DFT results

compound, symmetry, case, theory, result, lab value
aluminum antimonide (AlSb), -, (110)-oriented surface, r2SCAN+rVV10, semilocal electron affinity 3.63 eV; semilocal ionisation energy 5.02 eV, "electron affinity 3.6 eV (single crystal, (110) face, 300 K), ionisation energy 5.22 eV ((110) face)"
rhombohedral Ni1 Si64, "R-3m, no. 166", Co_Si, "r2SCAN, against HSE06's band edges", "defect's donor level, below the conduction-band bottom 0.76 eV; defect's acceptor level, above the valence-band top 0.66 eV; defect's deepest level, from the nearer band edge 0.24 eV; peak of the defect's emission 0.55 eV; defect's classical barrier to capture 0.71 eV", -
hexagonal Al1 B6 Nb2, "P6/mmm, no. 191", -, DFT (PBEsol), shear modulus 160 GPa; Young's modulus 395 GPa, -
tetragonal Ir2 La1 Ti2 (104), "I4/mmm, no. 139", -, r2SCAN meta-GGA, surface energy 1.70 J/m², -
triclinic Mo1 O48 Pb15 Zr16, "P1, no. 1", -, r2SCAN meta-GGA, volume 14.4 Å³ per atom, -
cubic Ga1 In3 O6 (332), "Ia-3, no. 206", -, r2SCAN meta-GGA, surface energy 1.13 J/m², -
Pb3WO6, P21/c, (011) surface, "HSE06, as a correction to r2SCAN+rVV10", ionisation energy by HSE06 6.07 eV; electron affinity by HSE06 at the most stable face 2.82 eV, -
orthorhombic Mg4 S1 Te3, "Pmm2, no. 25", -, r2SCAN+rVV10, formation energy -1.15 eV per atom, -